Simulation summary

ZrVGe2 (P4/mmm) was studied in DFT-LDA, where its E_f equals -0.27 eV per atom.

Within PW91, tetragonal lithium metaborate (+1.5% biaxial strain in (001), no Poisson relaxation) is found to have a strain energy of 3.154 meV/atom and an average in-plane stress (σxx + σyy)/2 (tensile > 0) of 5.063 GPa.

lanthanum aluminum germanide (I41md) (+3.6% biaxial strain in (001), no Poisson relaxation) was studied in revPBE+D3(BJ), where its average DOS within approximately ±0.2 eV of the Fermi level equals 0.270 states/eV per atom, its strain energy equals 28.53 meV/atom and its average in-plane stress (σxx + σyy)/2 (tensile > 0) equals 4.980 GPa.

zinc-blende ZnS was studied in HSEsol, where its calculated smallest valence-to-conduction band gap at the same k-point equals 3.322 eV. In the lab, it shows a band gap of 3.67 eV (zinc-blende, 298 K, direct, optical absorption).

Within DFT (PBE), Pt3Ni2 (P-3m1) is found to have an E_f of 0.15 eV per atom.

ScAlN2 (P3m1) (+1.6% equibiaxial strain in (0001)) was studied in DFT (PBEsol), where its lattice parameter along the a axis equals 3.379 Å, its cell length c equals 4.955 Å, its ρ_calc equals 3.387 g/cm^3, its mean NN distance equals 1.946 Å, its smallest first-neighbour distance of nitrogen equals 1.887 Å and its distance from nitrogen to the furthest atom in its first coordination sphere equals 2.150 Å.

fcc copper (-0.8% equibiaxial strain in (001)) was studied in DFT (r2SCAN), where its atomic volume equals 11.4 Å^3/atom. As measured, unstrained Cu (Fm-3m) has a volume of 11.50 Å³/atom (diffraction).

Within DFT (PBEsol), yttrium monophosphide (Fm-3m) is found to have an average DOS within approximately ±0.2 eV of the Fermi level of 0.114 states/eV per atom, a Drude ħω_p (rms average over x, y and z) of 2.526 eV and a ⟨ρλ⟩ (orientational average) of 54.80 10⁻¹⁶ Ω m².

ScPb3S4 (Pm-3m) was studied in PET-OMAD-S (machine-learned potential), where its B0 equals 63 GPa.

Within DFT-LDA, Ba2SO (P4/mmm) is found to have an atomic volume of 26.4 Å^3/atom.

AlB2-type vanadium diboride was studied in vdW-DF-cx, where its average DOS within approximately ±0.2 eV of the Fermi level equals 0.402 states/eV per atom, its average vF equals 4.864 10⁵ m/s, its Drude ħω_p (rms average over x, y and z) equals 6.011 eV, its bare in-plane plasma frequency ωp,ab equals 5.727 eV, its bare c-axis plasma frequency ωp,c equals 6.541 eV and its ⟨ρλ⟩ (orientational average) equals 7.234 10⁻¹⁶ Ω m².

rutile-type rhodium(IV) oxide was studied in PET-OMAD-S (machine-learned potential), where its lowest zone-center optical phonon frequency (negative if imaginary) equals 108.3 cm^-1.